First-principles data

Pd4Pt3In (space group #12)
functional: r2SCAN
density: 15.03 g/cm³
energy above competing phases: 30 meV/atom
cohesive energy: 4.72 eV/atom
states at Fermi level: 1.10 per eV per atom

Cu3O2(O2) (space group #2), (001) slab
functional: r2SCAN+U+rVV10
remark: may be polar
surface energy: 1.62 J/m2

Sc3HfAs4 (space group Pm-3m)
functional: r2SCAN
volume: 20.2 Å³/atom

Ba3Zr2S7 (space group #12)
functional: r2SCAN+rVV10
volume: 26.5 Å³/atom
lab value: Ba3Zr2S7 (I4/mmm): volume 26.55 Å³/atom (295 K, diffraction)

magnesium metasilicate ilmenite
functional: r2SCAN
volume: 8.7 Å³/atom
lab value: volume 8.75 Å³/atom (diffraction)

Ca4IrPd (space group #15)
functional: r2SCAN
formation energy: -0.46 eV/atom

Na7AgSi4O12 (space group #1)
functional: r2SCAN
volume: 12.9 Å³/atom

tetragonal barium tungstate
functional: r2SCAN
volume: 16.8 Å³/atom

zinc tin phosphide (space group #5)
functional: r2SCAN
volume: 22.6 Å³/atom

Pr2SeS2 (space group I-42d)
functional: HSE06+D3
density: 5.92 g/cm³
energy above competing phases: 26 meV/atom

Nb2Mo7C6O2N2 (space group P63/mmc)
functional: r2SCAN
formation energy: -0.70 eV/atom

Bi2CuO4 (space group P42/mbc)
functional: HSE06
calculated band gap: 3.29 eV
lab value: Bi2CuO4 (phase not stated): band gap 1.5 eV (photocathode material)

BaPdPtIn2 (space group P4/nmm)
functional: RPBE
remark: −1.20 eV on another face
adsorption energy of CO by RPBE: -0.96 eV

NdZnSbO (space group #129)
functional: HSE06
remark: 4f moments left out
magnetic moment: 0.00 μB/atom

spinel germanium nitride
functional: r2SCAN
formation energy: -0.04 eV/atom
lab value: Ge3N4 (phase not stated): formation enthalpy -61.9 kJ/mol (298 K)

γ-silicon nitride (space group #227)
functional: r2SCAN+rVV10
electron effective mass: 0.40 m_e
lab value: Si3N4 (amorphous): electron mass 0.5 m_e (film, approximate value)